Crystal & Symmetry & System & Functional & Remark & Result & experimental value \\
\hline
Hg₂Mg₃S₄Se & I4̄m2 & - & revTPSS & - & electron effective mass m* 0.17 mₑ & - \\
AlIn₄P₃Sb₂ & Imm2 & - & r2SCAN50 & - & computed band gap Eg 2.94 eV & - \\
Co₅CuTi₆ & Cmmm & -2% biaxial strain in the (100) plane & PBEsol+DMFT & - & largest local d moment surviving at long times in the paramagnet 0.409 μ_B; maximum equal-time d-shell moment 1.638 μ_B; quasiparticle mass renormalisation 1.477 & - \\
BeHg₃S₄ & P4̄3m & - & HSE06 & - & lattice parameter a 5.645 angstrom; calculated density 6.821 g cm⁻³; average nearest-neighbor distance ⟨dNN⟩ 2.300 angstrom; shortest center-to-vertex distance in the Hg coordination polyhedron 2.560 angstrom; first-shell Hg bond distance (max.) 2.560 angstrom & - \\
AgAlLiSc & F4̄3m & - & PBEsol & - & lowest zone-center optical phonon frequency (negative if imaginary) 183.0 cm-1 & - \\
Ga₂STe & P3̄m1 & -1.6% uniaxial strain along [1-100] & HSE06+D3 & - & lattice parameter a 3.796 angstrom; unit cell dimension c 33.10 angstrom; calculated density 4.762 g cm⁻³; average nearest-neighbor distance ⟨dNN⟩ 2.449 angstrom; shortest center-to-vertex distance in the S coordination polyhedron 2.386 angstrom; first-shell S bond distance (max.) 2.407 angstrom & - \\
Bi₂Cr₂Ra & I4/mmm & +2% biaxial strain in the (110) plane & PBEsol & - & density of states within about 0.2 eV of the Fermi energy 0.640 states/eV per atom; highest spin magnetic moment among all atomic sites 3.479 μ_B; E_strain 4.077 meV per atom; mean in-plane stress σ∥ (positive = tensile) 1.161 GPa & - \\
Ga₃InP₄ & P3m1 & - & HSE06 & - & computed smallest direct gap 1.714 eV & - \\
open-framework Si (Si24) & - & +2.25% shear strain between [010] and [100] & HSE06 & - & average nearest-neighbor distance ⟨dNN⟩ 2.335 angstrom; shortest center-to-vertex distance in the Si coordination polyhedron 2.332 angstrom; first-shell Si bond distance (max.) 2.372 angstrom & - \\
AuIO₂Pb₂ & R3̄m & - & MACE-MPA-0 (machine-learned potential) & without LO-TO splitting & maximum zone-center phonon frequency (no LO-TO splitting) 498 cm-1 & - \\
PbSnO3 & R-3 & - & rev-vdW-DF2 & - & onset energy of strong light absorption (abs. coeff. 10/μm) 2.991 eV; reflectance R at λ = 589 nm 18.50 %; n at 589 nm 2.510; imaginary refractive index (589 nm) 0.000; n at 193 nm 1.727; imaginary refractive index (193 nm) 1.229 & - \\
GeS₄Sc₅ & I4/m & - & SevenNet-l3i5 (machine-learned potential) & - & G_VRH 41.85 GPa; VRH-averaged elastic modulus E 109.0 GPa; C11 162.7 GPa; C12 65.61 GPa; C13 53.59 GPa; C33 159.1 GPa & - \\
FePd3Ni12 & P4/mmm & - & v2-sregTM & - & density of states within about 0.4 eV of the Fermi energy 1.096 states/eV per atom; degree of spin polarisation around EF -67.51 %; highest spin magnetic moment among all atomic sites 2.902 μ_B & - \\
MgMnO₂ & P2₁/m & - & PBEsol & - & computed smallest direct gap 1.260 eV & - \\
Bi₃SbSe₂Te₄ & Pm & -2% biaxial strain in the (010) plane & r2SCAN50 & - & computed band gap Eg 1.94 eV & - \\
Ba2HfO4 & I4/mmm & - & r2SCAN & - & computed band gap Eg 3.85 eV & - \\
C₁₈H₈N₄Te₂ & C2/m & at 1 GPa & r2SCAN+rVV10 & - & density of states within about 0.4 eV of the Fermi energy 0.127 states/eV per atom & - \\
antiperovskite Ba₃OSn & Pm3̄m & +3.6% biaxial strain in the (110) plane & mBEEF & - & volume per atom 34.7 Å^3/atom & unstrained Ba3OSn (Pm-3m): volume = 32.34 Å³/atom (diffraction) \\
BiC₃N₆Y & Cm & - & TASK & - & computed band gap Eg 2.78 eV & - \\
Cd5BeS5Te & P3m1 & - & HSE06 & - & formation energy -0.66 eV/atom & - \\
rock-salt InP & Fm3̄m & at 1 GPa & PBEsol & - & computed band gap Eg 0.00 eV & InP (phase not stated) at ambient pressure: band gap = 1.42 eV (0 K, direct, at zone centre) \\
O₈Sr₂Ti₃ & C2/m & - & HSE06 & - & onset energy of strong light absorption (abs. coeff. 10/μm) 4.871 eV; reflectance R at λ = 589 nm 12.35 %; n at 589 nm 2.084; imaginary refractive index (589 nm) 0.000; n at 193 nm 2.022; imaginary refractive index (193 nm) 0.936 & - \\
La₄O₃ & I4/mmm & - & r2SCAN & - & lattice parameter a 5.128 angstrom; unit cell dimension c 10.55 angstrom; calculated density 7.223 g cm⁻³; average nearest-neighbor distance ⟨dNN⟩ 2.558 angstrom; shortest center-to-vertex distance in the La coordination polyhedron 2.550 angstrom; first-shell La bond distance (max.) 2.638 angstrom & - \\
AuNi2Sn3 & P63/mmc & - & WC & - & density of states within about 0.4 eV of the Fermi energy 0.451 states/eV per atom & - \\